Benchmark for Al2(B3O7)(OH) (Pnma)

### Volume
| source | value | notes |
|---|---|---|
| r2SCAN | 12.5 Å³/atom | calculated |
| lab | 12.45 Å³/atom | 293 K, diffraction |